Task: estimate the DFT-PBEsol result for W at the Mo position (site 2 of 2) in tetragonal Mo3Ir in P42/mmc, tetragonal (under -1.2% of biaxial strain in the (001) plane, 1 in 24).
Answer: cell parameter a 4.881 Å, c-axis lattice parameter 4.988 Å, avg. dopant–NN distance (14 neighbors) 2.856 Å and volumetric strain based on volume per atom 0.137 %

Q: What does DFT-PBEsol give for CuPt-ordered In2AsSb?
A: The cell parameter a is 4.460 Å and the c-axis lattice parameter is 21.88 Å.

Q: What does DFT-PBE give for Sn at the Si position (next to 4 Si and 4 Zr) in C49 zirconium disilicide (under +1.2% of biaxial strain in the (001) plane, 1 in 20)?
A: The cell parameter a is 3.750 Å, the unit-cell parameter b is 14.98 Å, the c-axis lattice parameter is 3.687 Å, the avg. dopant–NN distance (8 neighbors) is 2.832 Å and the volumetric strain based on volume per atom is 0.934 %.

Task: estimate the r2SCAN+D3(BJ) result for TaWS2Te2 in Cm.
Answer: cell parameter a 13.05 Å, unit-cell parameter b 3.433 Å, c-axis lattice parameter 5.961 Å, crystallographic density Dx 8.608 g/cm3, nearest-neighbor distance averaged over all atoms 2.530 Å and conventional unit-cell parameter β 98.72 deg

Task: estimate the DFT-PBE result for Ba at the Na position (14-fold site) in monoclinic NaLiC2 in C2, monoclinic (1 in 6).
Answer: cell parameter a 6.750 Å, unit-cell parameter b 6.588 Å, c-axis lattice parameter 9.740 Å, avg. dopant–NN distance (14 neighbors) 3.169 Å and volumetric strain based on volume per atom 8.817 %

Q: What does rev-vdW-DF2 give for trigonal Hf2Sn2PtSe10 in P3m1, trigonal?
A: The cell parameter a is 3.787 Å.

Task: estimate the DFT-PBEsol result for In at the Si position in tetragonal SiGe2C in P-4m2, tetragonal (1 in 8).
Answer: cell parameter a 3.553 Å, c-axis lattice parameter 5.276 Å, avg. dopant–NN distance (4 neighbors) 2.498 Å and volumetric strain based on volume per atom 1.400 %

Task: estimate the rVV10 result for Bi at the Se position (site 3 of 3) in monoclinic Pd2Se3S in P21, monoclinic (16.7% Bi).
Answer: cell parameter a 6.151 Å, unit-cell parameter b 6.048 Å, c-axis lattice parameter 7.042 Å, avg. dopant–NN distance (3 neighbors) 2.712 Å and volumetric strain based on volume per atom -0.359 %

Q: What does DFT-r2SCAN give for Mo substituting for Nb in YNbO4 in P2/c (1 in 4)?
A: The cell parameter a is 5.103 Å, the unit-cell parameter b is 5.431 Å, the c-axis lattice parameter is 5.308 Å, the avg. dopant–NN distance (4 neighbors) is 1.893 Å and the volumetric strain based on volume per atom is -0.204 %.

Task: estimate the DFT-PBEsol result for Hf at the Zr position in lanthanum zirconate pyrochlore (1 in 8).
Answer: cell parameter a 10.73 Å, avg. dopant–NN distance (6 neighbors) 2.078 Å and volumetric strain based on volume per atom -0.178 %

As measured, InSb (F-43m) has a density of 5.76 g/cm³ (solid at its melting point). As measured, InSb (P63mc) has a = 4.571, c = 7.522 Å (nanostructure, X-ray diffraction).
Task: estimate the DFT-PBE result for wurtzite indium antimonide in P63mc, hexagonal.
Answer: cell parameter a 4.661 Å, c-axis lattice parameter 7.670 Å, crystallographic density Dx 5.444 g/cm3, nearest-neighbor distance averaged over all atoms 2.859 Å and smallest interatomic separation 2.859 Å

Q: What does DFT-r2SCAN give for tetragonal LaBC in I4mm, tetragonal?
A: The cell parameter a is 4.066 Å and the c-axis lattice parameter is 6.901 Å.

Q: What does DFT-PBEsol give for Cr substituting for Ge (4-fold site) in Sn3Ge3N8 in R-3m (1 in 6)?
A: The cell parameter a is 6.129 Å, the c-axis lattice parameter is 14.93 Å, the avg. dopant–NN distance (4 neighbors) is 1.894 Å and the volumetric strain based on volume per atom is 0.040 %.

Task: estimate the DFT-PBEsol result for HgZn4S3Se2 in Cm.
Answer: cell parameter a 6.771 Å, unit-cell parameter b 3.909 Å and c-axis lattice parameter 16.41 Å

Q: What does DFT-r2SCAN give for tetragonal SnSiGe2 in P-4m2, tetragonal?
A: The cell parameter a is 4.111 Å and the c-axis lattice parameter is 5.856 Å.

Q: What does DFT-PBEsol give for hexagonal HfTaN2 in P-6m2, hexagonal?
A: The cell parameter a is 3.017 Å and the c-axis lattice parameter is 5.507 Å.

Q: What does DFT-PBEsol give for trigonal Au2Ag in P-3m1, trigonal?
A: The cell parameter a is 2.880 Å and the c-axis lattice parameter is 7.031 Å.

Q: What does DFT-PBEsol give for Nb at the Sn position (3-fold site) in rhombohedral Sn2CGe in R3m, rhombohedral (1 in 14)?
A: The cell parameter a is 3.852 Å, the c-axis lattice parameter is 19.93 Å, the avg. dopant–NN distance (3 neighbors) is 2.150 Å and the volumetric strain based on volume per atom is -2.027 %.

Q: What does PBE+D3(BJ) give for Cl at the S position (site 3 of 5) in monoclinic Mo3S5Se in Cm, monoclinic (20% Cl)?
A: The cell parameter a is 12.44 Å, the unit-cell parameter b is 3.187 Å, the c-axis lattice parameter is 9.492 Å, the avg. dopant–NN distance (3 neighbors) is 2.538 Å and the volumetric strain based on volume per atom is 1.452 %.

Task: estimate the DFT-PBE result for Sb substituting for Sn in ZnSnO3 in R32 (1 in 8).
Answer: cell parameter a 5.363 Å, c-axis lattice parameter 14.46 Å, avg. dopant–NN distance (6 neighbors) 2.056 Å and volumetric strain based on volume per atom 0.897 %

Q: What does DFT-PBE give for trigonal InBNP in P3m1, trigonal?
A: The cell parameter a is 3.375 Å, the c-axis lattice parameter is 5.726 Å, the crystallographic density Dx is 5.016 g/cm3, the nearest-neighbor distance averaged over all atoms is 1.828 Å and the smallest interatomic separation is 1.538 Å.

Task: estimate the DFT-PBE result for Ge substituting for Al (4-fold site) in θ-Al2O3 in C2/m (12.5% Ge).
Answer: cell parameter a 12.03 Å, unit-cell parameter b 2.949 Å, c-axis lattice parameter 5.846 Å, avg. dopant–NN distance (4 neighbors) 1.913 Å and volumetric strain based on volume per atom 3.608 %

Task: estimate the DFT (LDA) result for In at the Ni position in NiAs-type nickel selenide (1 in 16).
Answer: cell parameter a 3.675 Å, c-axis lattice parameter 5.081 Å, avg. dopant–NN distance (8 neighbors) 2.645 Å and volumetric strain based on volume per atom 3.771 %

As measured, Se (gray, P3121) has a density of 4.809 g/cm³ (298 K).
Q: What does DFT-PBE give for monoclinic selenium in C2, monoclinic?
A: The cell parameter a is 7.843 Å, the unit-cell parameter b is 4.530 Å, the c-axis lattice parameter is 5.043 Å, the crystallographic density Dx is 4.391 g/cm3, the nearest-neighbor distance averaged over all atoms is 2.400 Å and the average distance d_avg from Se to the 2 nearest atoms is 2.400 Å.

As measured, TaCr2 (P63/mmc) has a = 4.932, c = 8.082 Å (MgZn2 type (C14), quenched samples, X-ray diffraction) and a density of 11.2 g/cm³ (C14).
Q: What does DFT-PBEsol give for hexagonal Laves phase TaCr2?
A: The cell parameter a is 4.837 Å, the c-axis lattice parameter is 7.960 Å, the crystallographic density Dx is 11.74 g/cm3, the nearest-neighbor distance averaged over all atoms is 2.534 Å and the smallest interatomic separation is 2.371 Å.

Q: What does DFT-PBE give for W at the Ti position (next to 1 C and 5 N) in tetragonal Ti5C2N3 in I4/mmm, tetragonal (10% W)?
A: The cell parameter a is 3.031 Å, the c-axis lattice parameter is 21.48 Å, the avg. dopant–NN distance (6 neighbors) is 2.150 Å and the volumetric strain based on volume per atom is 0.547 %.

Q: What does DFT-PBEsol give for Hf at the Sc position (site 2 of 2) in monoclinic YSc4InN6 in C2/m, monoclinic (1 in 12)?
A: The cell parameter a is 5.582 Å, the unit-cell parameter b is 9.753 Å, the c-axis lattice parameter is 5.585 Å, the avg. dopant–NN distance (6 neighbors) is 2.225 Å and the volumetric strain based on volume per atom is -0.066 %.

When TiAl (P4/mmm) is measured, the density is 3.9 g/cm³.
Task: estimate the DFT-PBE result for trigonal titanium aluminide in P-3m1, trigonal.
Answer: cell parameter a 2.956 Å, c-axis lattice parameter 8.935 Å, crystallographic density Dx 3.675 g/cm3, nearest-neighbor distance averaged over all atoms 2.795 Å and smallest interatomic separation 2.788 Å

Task: estimate the r2SCAN+D3(BJ) result for Sb at the Nb position (site 1 of 2) in orthorhombic Nb2WMoS8 in Pmm2, orthorhombic (1 in 8).
Answer: cell parameter a 3.256 Å, unit-cell parameter b 12.22 Å, c-axis lattice parameter 5.694 Å, avg. dopant–NN distance (6 neighbors) 2.561 Å and volumetric strain based on volume per atom 1.022 %

Experiment gives FeSe (P4/nmm) a = 3.774, c = 5.526 Å (tetragonal, polycrystal, X-ray powder diffraction) and a density of 6.7 g/cm³ (300 K).
Q: What does rev-vdW-DF2 give for tetragonal iron(II) selenide in P4/nmm, tetragonal (remark: doubtful)?
A: The cell parameter a is 3.642 Å, the c-axis lattice parameter is 5.466 Å, the crystallographic density Dx is 6.173 g/cm3, the nearest-neighbor distance averaged over all atoms is 2.300 Å and the avg. interlayer spacing is 5.466 Å.

Q: What does DFT-PBE give for F at the O position in monoclinic sodium cuprate(III) in C2/m, monoclinic (8.33% F)?
A: The cell parameter a is 6.605 Å, the unit-cell parameter b is 2.795 Å, the c-axis lattice parameter is 6.155 Å, the avg. dopant–NN distance (2 neighbors) is 2.027 Å and the volumetric strain based on volume per atom is 0.859 %.

Task: estimate the DFT-PBEsol result for S at the Br position in a sheet of LiO4Br (1 in 4).
Answer: cell parameter a 4.380 Å, thickness t measured between outermost atomic centres 1.907 Å, avg. dopant–NN distance (4 neighbors) 1.481 Å and per-atom area change ΔA/A0 -1.239 %